Computed values

Experimentally, unstrained Pd3Fe (Pm-3m) has a saturation moment per atom of 1.09 μB (experimental moment per formula unit). With DFT (PBE), we obtain for L12 Pd3Fe (Pm-3m) (+2.4% biaxial strain in the (001) plane) a net magnetic moment of 1.06 μB/atom.